Computed values

MACE-MPA-0 (machine-learned potential) run on Al1 As1 Ga1 N1 [P3m1, #156], -1.2% strain applied along the [11-20] axis finished: volume per atom = 16.1 Å^3/atom
LAK run on B2 Hg1 O6 Sr2 [R-3m, #166], (0001)-plane biaxial strain: -2% (remark: doubtful) finished: hole effective mass mh* harmonically averaged over directions = 1.269 m₀
DFT-PBEsol run on Pd1 Pt2 Ti1 [P4mm, #99] (remark: doubtful: it includes the strain energy of another functional's geometry) finished: E_form = -0.47 eV atom⁻¹
DFT-PBEsol run on Hf2W3N5 [R-3m], on the lattice of Hf2Nb3N5 finished: mean nearest-neighbor separation = 2.180 Å, average nearest-neighbor distance at the 6-coordinate W site = 2.188 Å
SevenNet-l3i5 (machine-learned potential) run on Ge4 S3 Se5 [C2, #5], (001)-plane biaxial strain: -1% finished: volume per atom = 27.4 Å^3/atom
rev-vdW-DF2 run on S1 Se1 W1 [P-6m2, #187], ε_biax = +2% in the (0001) plane, all other strains zero finished: calculated band gap = 0.44 eV [experiment: S1 Se1 W1 (P3m1): optical gap = 1.89 eV (film, 1 layer, 4 K, reflectance contrast and photoluminescence)]
DFT-PBEsol run on LaYGa2O6 [P3m1] finished: E_form = -2.44 eV atom⁻¹
rSCAN run on Hf3 O8 Zr1 [P-42m, #111], +1% strain applied along the [001] axis finished: calculated minimum vertical band gap = 5.090 eV